First-principles data

| compound | symmetry | case | measured | method | remark | result |
|---|---|---|---|---|---|---|
| ScGe2SbTe5 | P3m1 | In substituting for Ge (site 2 of 2), 1 in 8 | - | rev-vdW-DF2 | - | a-axis lattice constant 4.221 Å; cell parameter along the c axis 17.15 Å; ⟨d⟩ from the doped site to its 6 NNs 3.094 Å; change in cell volume per atom 0.808 % |
| wurtzite InN | P63mc | (11-20) surface, 9.0 Å film | - | r2SCAN+D3(BJ) | - | ionization energy 5.49 eV |
| STaTe | #187 | - | - | PBE+D3(BJ) | doubtful | density of electronic states g(E) within roughly 0.4 eV on either side of the Fermi level 0.805 states/eV per atom |
| O₄Pd₃Sr | #223 | neutral Sr_Pd, 32-atom supercell | - | r2SCAN | - | density of electronic states g(E) within roughly 0.4 eV on either side of the Fermi level 0.157 states/eV per atom |
| CoIrSi₄ | #166 | (112̄0) surface plane, 5.8 Å thick film | - | PBEsol | - | work function Φ 4.90 eV |
| alpha-SiZr | #62 | (001) surface plane, 5.3 Å thick film | - | LDA | - | density of electronic states g(E) within roughly 0.2 eV on either side of the Fermi level 1.057 states/eV per atom |
| pyrite-type OsSe₂ | - | (001) surface plane, 8.9 Å thick film | - | PBEsol | - | ionization energy 4.82 eV |
| Al₂CuMn | #123 | (110) surface plane, 4.0 Å thick film | - | r2SCAN | - | total magnetic moment per atom 0.89 μ_B/atom |
| HfSi4C5 | I-4 | N substituting for C (next to 4 Si), 1 in 20 | - | PBEsol | - | substitutional energy -0.90 eV |
| half-Heusler CuMnSb | - | - | ordered moment = 3.8 μB (single crystal, for Mn, single-crystal neutron diffraction at low temperature) | PBEsol | not the ground state | density of electronic states g(E) within roughly 0.4 eV on either side of the Fermi level 0.530 states/eV per atom; spin polarization near EF -33.81 %; maximum atom-resolved spin moment 3.794 μ_B |
| CoFe₂Ni | #47 | (110) surface plane, 6.2 Å thick film | - | PBE | - | mean nearest-neighbour distance 2.414 Å; slab thickness between the outermost nuclei 4.217 Å; shortest nearest-neighbor distance 2.353 Å |
| GeO₄Si | #65 | (010) surface plane, 12.3 Å thick film | - | optB88-vdW | - | ionization energy 8.00 eV |
| Al₄CuPt | #97 | (100) surface plane, 9.2 Å thick film | - | PBE | - | mean nearest-neighbour distance 2.520 Å; slab thickness between the outermost nuclei 7.585 Å; shortest nearest-neighbor distance 2.482 Å |
| Zr2Rh | I4/mcm | (101) surface, 4.2 Å film | - | r2SCAN | - | work function Φ 3.61 eV |
| Ge₃PdPt₃Si | #107 | - | - | LDA | doubtful: it includes the strain energy of another functional's geometry | energy relative to the composition-weighted average of Pd₄SiGe₃ and Pt₄SiGe₃ in their I4mm forms -1.475 meV atom⁻¹ |
| AgF₄Li₃ | #229 | - | - | revPBE+D3(BJ) | - | electron band mass 0.55 m_0 |